Crystal; Symmetry; System; lab value; Functional; Remark; Result
ZrMoS4; P-6m2; -; -; DFT (PBEsol); doubtful; average DOS within approximately ±0.2 eV of the Fermi level 0.188 states/eV per atom
rhombohedral Mn2BiScO6; R3; uniaxial strain ∥ [0001]: +3.6%; -; DFT-LDA; -; magnetization M 0.80 μ_B/atom
trigonal zirconium disulfide (ZrS2); P-3m1; -1.5% (0001) biaxial strain; -; DFT-LDA; doubtful: it includes the strain energy of another functional's geometry; total energy per atom referenced to zero strain -2.013 meV atom⁻¹
BaSrTi2O6; P4/mmm; +1.5% uniaxial strain along [001]; BaSrTi2O6 (alloy, Pm-3m): smallest direct gap = 3.96 eV (film, optical transmittance); DFT-LDA; -; calculated minimum direct energy gap 1.919 eV
orthorhombic NiPtCo2Fe2; Amm2; +2.4% (010) biaxial strain; -; PET-OMat-S (machine-learned potential); -; mean atomic volume 12.2 Å3/atom
monoclinic Ga3InO6; Cm; +0.5% (001) biaxial strain; -; GFN1-xTB (tight binding); -; "total energy per atom referenced to zero strain 0.436 meV atom⁻¹; average in-plane stress (σ_xx + σ_yy)/2 (tensile > 0) 1.166 GPa"
cubic vanadium carbide; -; fixed VN cell; -; DFT (PBE); without LO-TO splitting; highest phonon wavenumber at q = 0 (without LO–TO splitting) 572 cm-1
hexagonal silicon carbide (SiC); P-6m2; -; SiC (51-layer polytype, R3m): volume = 10.34 Å³/atom (diffraction); non-SCC DFTB (tight binding); -; mean atomic volume 11.6 Å3/atom
rock-salt LuS; Fm-3m; -; volume = 18.82 Å³/atom (diffraction); PBE+D3(BJ); -; mean atomic volume 18.6 Å3/atom
orthorhombic titanium orthosilicate (TiSiO4); Cmmm; -; -; revPBE; -; conduction-band effective mass 0.83 m0
orthorhombic Zn3CdO4; Amm2; -; -; DFT (PBEsol); -; bulk modulus B 119 GPa
orthorhombic Ti2HfBa3O9; Pmm2; -; -; MACE-MPA-0 (machine-learned potential); -; wavenumber of the lowest-lying optical phonon at the Brillouin zone centre (negative if imaginary) -220.2 cm-1
chalcopyrite lithium thioindate; -; -; -; DFT (PBEsol); -; "elastic tensor component C13 34.29 GPa; elastic tensor component C33 57.42 GPa; elastic tensor component C44 23.73 GPa; Hill-averaged Poisson ratio 0.321; isotropic aggregate V_P 4.186 km s⁻¹; speed of sound (shear waves, polycrystal) 2.151 km s⁻¹"
Ga3PAsSb; Imm2; -; -; DFT (r2SCAN); doubtful: the result may have an error that comes from the set-up or the analysis; "Hill shear modulus 36.85 GPa; VRH-averaged elastic modulus E 93.72 GPa; Hill-averaged Poisson ratio 0.272; empirical Vickers hardness estimate 5.564 GPa; isotropic aggregate V_P 4.809 km s⁻¹; speed of sound (shear waves, polycrystal) 2.692 km s⁻¹"
cubic Co2Hf; Fd-3m; -; bulk modulus = 167 GPa; PET-OMat-S (machine-learned potential); -; bulk modulus B 169 GPa
trigonal SiSn; P3m1; -; -; DFT (PBEsol); -; average DOS within approximately ±0.4 eV of the Fermi level 0.119 states/eV per atom
monoclinic Co2Pt2GeSi3; Pm; -; -; revPBE; -; calculated electronic band gap 0.00 eV
tetragonal Mn3Lu4O10; I4/mmm; -; -; PBE+U; -; largest single-site spin moment (m_max) 4.100 μ_B
trigonal Al3Ga2InN6; P3m1; -0.8% (10-10) biaxial strain; -; DFT (PBE); -; wavenumber of the lowest-lying optical phonon at the Brillouin zone centre (negative if imaginary) 67.01 cm-1
Al3B5C; Amm2; -; -; rSCAN; -; average DOS within approximately ±0.2 eV of the Fermi level 0.165 states/eV per atom
cubic GeSi7; P-43m; -2.25% (001) biaxial strain; -; Tersoff (force field); without LO-TO splitting; highest phonon wavenumber at q = 0 (without LO–TO splitting) 546 cm-1
monoclinic scandium aluminate (ScAlO3); C2/m; -0.8% (001) biaxial strain; -; DFT (PBEsol); -; "wavenumber of the lowest-lying optical phonon at the Brillouin zone centre (negative if imaginary) 108.4 cm-1; ⟨ε_∞⟩ 3.813; polarization-averaged long-wavelength refractive index 1.953"
tetragonal In4AsSb3; P-4m2; under 3 GPa; -; DFT (PBE); without LO-TO splitting; highest phonon wavenumber at q = 0 (without LO–TO splitting) 200 cm-1
rhombohedral MnMg4O5; R-3m; -; -; DFT (PBE); -; conduction-band effective mass 1.65 m0
hexagonal Ni6MoAl; P-6m2; under 2.5 GPa; -; DFT (PBEsol); -; "unit-cell parameter a 4.985 angstrom; lattice parameter c 4.111 angstrom; density 8.916 g cm⁻³; ⟨d_NN⟩ 2.465 angstrom; average distance from the Al site to its 12 nearest neighbors 2.508 angstrom"
cubic silicon (Si); Pm-3m; initialized in the R-3m phase; -; SCC-DFTB (tight binding); doubtful: it includes the strain energy of another functional's geometry; structural energy difference relative to the Pm-3m form -3.61 meV atom⁻¹
rhombohedral SnPbTe2; R-3m; -; -; SevenNet-0 (machine-learned potential); -; mean atomic volume 34.1 Å3/atom
simple cubic antimony; -; under 1.5 GPa; -; DFT (PBEsol); -; "average DOS within approximately ±0.2 eV of the Fermi level 0.486 states/eV per atom; average v_F 15.94 10⁵ m/s"
orthorhombic MoHfTi2Si4; Pmm2; under 6 GPa; -; DFT (PBE); doubtful; average DOS within approximately ±0.2 eV of the Fermi level 0.594 states/eV per atom
Sc6CdB2Sb; P4/mmm; +2.4% uniaxial strain along [001]; -; DFT (PBEsol); -; "average DOS within approximately ±0.2 eV of the Fermi level 0.692 states/eV per atom; total energy per atom referenced to zero strain 5.825 meV atom⁻¹; uniaxial stress (+ tensile, − compressive) 4.017 GPa"
tetragonal Sr2NaSiI; P4mm; -; -; PET-OMat-S (machine-learned potential); -; wavenumber of the lowest-lying optical phonon at the Brillouin zone centre (negative if imaginary) 41.37 cm-1
rhombohedral barium hexafluorogermanate (BaGeF6); R-3m; +2.4% (0001) biaxial strain; -; DFT (PBE); -; strain perpendicular to the (0001) plane -1.180 %